Computed values

GdH2I4Pu (P-6m2) | r2SCAN+rVV10 | mean atomic volume 27.4 Å³/atom
iridium palladium antimonide (IrPd2Sb6) (P-31m) | r2SCAN meta-GGA | mean atomic volume 23.5 Å³/atom
Li2Ca2Ta3O10 (I4/mmm) | r2SCAN meta-GGA | mean atomic volume 12.0 Å³/atom; vs lab value: volume 11.85 Å³/atom (diffraction)
Y2Mn2Cu15 (R-3m) | r2SCAN meta-GGA | mean atomic volume 13.7 Å³/atom